First-principles data

Calculations on hexagonal chromium gallium carbide (P6$_3$/mmc, hexagonal) with LAK yield a heat of formation of 0.00 eV per atom. Measurements on Mg2Si (Fm-3m) find a formation enthalpy of -67 kJ/mol. Calculations on cubic magnesium silicide (Fm$\bar{3}$m, cubic) with BEEF-vdW, with its ensemble's spread yield a heat of formation of -0.13 eV per atom. Calculations on monoclinic CuMnO$_2$ with rVV10 yield a heat of formation of -1.37 eV per atom. With BEEF-vdW, we obtain for perovskite potassium nickel trifluoride a heat of formation of -2.35 eV per atom.